First-principles data

- orthorhombic CaRu₂GeP [Fmm2, #42]: DFT-LDA theoretical band gap 0.00 eV
- orthorhombic CsGaH₂ [Cmcm, #63]: TM (remark: doubtful) mean electron mass 0.14 electron masses
- trigonal CaZn₇O₈ [P3m1, #156]: DFT (PBEsol) elastic Debye temperature 373.2 K
- tetragonal iron dioxide [P4₂nm, #102], +0.8% strain applied along the [100] axis: r2SCAN meta-GGA highest zone-centre vibration of the computed cell 776.4 cm⁻¹, largest spin moment on one atom 1.717 μB, energy relative to the unstrained cell 0.280 meV/atom, uniaxial stress, positive in tension 1.257 GPa
- orthorhombic Mg₂CdZnO₄ [Amm2, #38]: HSE06 hybrid DFT theoretical band gap 2.85 eV
- tetragonal yttrium orthotantalate [P4/nbm, #125]: MACE-MPA-0+D3(BJ) (machine-learned potential) volume 12.3 Å³ per atom [experiment: YTaO4 (P2/c): volume 12.22 Å³/atom (diffraction)]
- SnGeO4 [Cmmm], +3% biaxial strain in the (001) plane, other dimensions held: GW (G0W0@HSE06) theoretical band gap 2.94 eV
- NiAs-type titanium monosulphide, under +4.5% shear between [11-20] and [1-100]: PET-OMat-S (machine-learned potential) energy relative to the unstrained cell 7.308 meV/atom, shear stress 3.539 GPa
- trigonal AlBNP [P3m1, #156]: DFT (PBEsol) theoretical band gap 1.12 eV
- tetragonal TaPt₂ [I4/mmm, #139]: MACE-MPA-0 (machine-learned potential) lowest optical phonon at the zone centre (negative if imaginary) 114.4 cm⁻¹
- triclinic CuAgIn₂Se₂Te₂ [P1, #1]: PET-OMat-S (machine-learned potential) energy of formation -0.35 eV per atom
- orthorhombic Rb₂CdI₃Cl [Immm, #71], keeping the Rb₂MgI₃Cl lattice: DFT-LDA theoretical smallest direct gap 1.921 eV